Simulation summary

compound & space group & case & theory & calculated electronic band gap [eV] & observed \\
\hline
trigonal MgGe$_2$SnTe$_5$ & P3m1 & - & LDA & 0.00 & - \\
2H-CuGaO$_2$ & P6$_3$/mmc & - & PBE0 & 2.92 & CuGaO2 (phase not stated): optical gap = 3.6 eV (direct absorption edge, at F and L points) \\
trigonal GaAl$_2$P$_2$As & P3m1 & - & GW (G0W0 from PBE) & 1.81 & - \\
trigonal Zn$_3$Hg$_3$S$_3$TeSe$_2$ & P31m & lattice parameters set to Cd$_3$Hg$_3$S$_3$TeSe$_2$ values & HSE06 & 0.84 & - \\
trigonal PtSiCSn & P3m1 & 9 GPa & rev-vdW-DF2 & 0.00 & - \\
Mg3ZnO4 & Cmmm & - & HSE06@PBE & 5.29 & - \\
cubic IrCoAl$_2$ & Fm$\bar{3}$m & - & LDA & 0.00 & - \\
Au2Sb & Fd-3m & - & WC & 0.00 & - \\
orthorhombic KScZr$_2$O$_6$ & Amm2 & - & HSE06 & 5.06 & - \\
orthorhombic InAlPAs & Pmm2 & +2.4% equibiaxial strain in (001) & GW (G0W0 from PBE) & 1.40 & - \\
W4S7Se & Pm & - & PBE+D3(BJ) & 0.86 & - \\
Janus SnSSe & P3m1 & - & HSEsol & 1.39 & SnSSe (alloy, P-3m1): band gap = 1.59 eV (nanostructure, diffuse reflectance) \\